{"compound": "BP", "space_group": "P-6m2, #187", "method": "MACE-MPA-0 (machine-learned potential)", "volume [Å³/atom]": 11, "measured": "BP (F-43m): volume = 11.68 Å³/atom (diffraction)"}
{"compound": "PbZrBa₂O₆", "space_group": "P4/mmm, #123", "method": "GGA-PBEsol", "volume [Å³/atom]": 15}
{"compound": "Ta₂LiKO₆", "space_group": "Pmm2, #25", "system": "+1.6% uniaxial deformation along [010]", "method": "MACE-MPA-0 (machine-learned potential)", "volume [Å³/atom]": 13}
{"compound": "Ga₆As₃PSb₂", "space_group": "P1, #1", "method": "GGA-PBEsol", "volume [Å³/atom]": 24}
{"compound": "ordered Zr₀.₅Ti₀.₅O₂", "space_group": "P4/nbm, #125", "method": "CHGNet 0.3.0 (machine-learned potential)", "volume [Å³/atom]": 11}
{"compound": "cubic CdCsCl₃", "space_group": "Pm-3m, #221", "system": "+3% (001) biaxial strain", "method": "DFT-LDA", "volume [Å³/atom]": 28, "measured": "unstrained CdCsCl3 (Pm-3m): volume = 28.12 Å³/atom (diffraction)"}
{"compound": "TlYO₃", "space_group": "R32, #155", "method": "GGA-PBEsol", "volume [Å³/atom]": 14}
{"compound": "MoWCSi", "space_group": "Pmm2, #25", "system": "-0.5% (100) biaxial strain", "method": "PET-OMAD-S (machine-learned potential)", "volume [Å³/atom]": 13}
{"compound": "WSTe", "space_group": "Cm, #8", "system": "-2.4% uniaxial deformation along [100]", "method": "PET-OMAD-S+D3(BJ) (machine-learned potential)", "volume [Å³/atom]": 20}
{"compound": "Pd₆GeSi₂", "space_group": "P-62m, #189", "system": "+0.5% uniaxial deformation along [11-20]", "method": "SevenNet-0 (machine-learned potential)", "volume [Å³/atom]": 15}
{"compound": "zincblende MgSe", "space_group": "F-43m, #216", "method": "rSCAN", "volume [Å³/atom]": 26}
{"compound": "rocksalt TiN", "space_group": "Fm-3m, #225", "system": "-1% uniaxial deformation along [001]", "method": "GFN1-xTB (tight binding)", "volume [Å³/atom]": 9, "measured": "unstrained TiN (Fm-3m): volume = 9.51 Å³/atom (diffraction)"}